When fcc Au (+0.8% strain applied along the [001] axis) is calculated with r2SCAN+D3(BJ), the atomic volume is 17.5 A^3/atom. Measurements on unstrained Au (Fm-3m) find a volume of 16.96 Å³/atom (diffraction). We ran DFT-LDA on Sn in P6/mmm and found that its atomic volume is 26.6 A^3/atom. Experimentally, Sn (I41/amd) has a volume of 27.06 Å³/atom (298 K, diffraction). We ran PET-MAD-S 1.6+D3(BJ) (machine-learned potential) on trigonal Bi3Te2Se in P3m1 (-1.6% equibiaxial strain in (0001)) and found that its atomic volume is 32.9 A^3/atom. We ran DFT (PBEsol) on tetragonal YSc2AlN4 in I-4m2 and found that its atomic volume is 11.5 A^3/atom. When orthorhombic Pb3CdTe4 in Imma is calculated with DFT (PBEsol), the atomic volume is 31.9 A^3/atom. When monoclinic LiNbO3 in P21/c is calculated with DFT (r2SCAN), the atomic volume is 12.0 A^3/atom. When LiNbO3 (R3c) is measured, the volume is 10.62 Å³/atom (300 K, diffraction). We ran SevenNet-0 (machine-learned potential) on Ge3SiO8 in R-3 and found that its atomic volume is 8.5 A^3/atom. When tetragonal YTaO4 in P-4m2 (at p = 3 GPa) is calculated with PET-OMAD-S (machine-learned potential), the atomic volume is 11.0 A^3/atom. As measured, YTaO4 (P2/c) at ambient pressure has a volume of 12.22 Å³/atom (diffraction). We ran DFT-LDA on BaCaVO4 in I4mm and found that its atomic volume is 13.0 A^3/atom. We ran DFT-LDA on KLiNb2O6 in R3 and found that its atomic volume is 14.3 A^3/atom. When rutile HfO2 (Imma symmetry before relaxation) is calculated with DFT (PBE), the atomic volume is 12.8 A^3/atom. In experiments on HfO2 (P21/c), the volume is 11.53 Å³/atom (diffraction). When monoclinic NbTi2VS8 in P2/m is calculated with DFT (r2SCAN) (remark: doubtful), the atomic volume is 19.0 A^3/atom. When Sn5CuO6 in Pmm2 is calculated with PBE+D3(BJ), the atomic volume is 17.2 A^3/atom. When trigonal Hg3Zn3SeTe5 in P3m1 (+1% equibiaxial strain in (0001)) is calculated with WC, the atomic volume is 30.3 A^3/atom. When TaGeSi in P3212 (+1% biaxial strain in the (11-20) plane) is calculated with DFT (PBE), the atomic volume is 15.8 A^3/atom. When Mn2Ni4HgSi in R-3m is calculated with SevenNet-l3i5 (machine-learned potential), the atomic volume is 12.7 A^3/atom.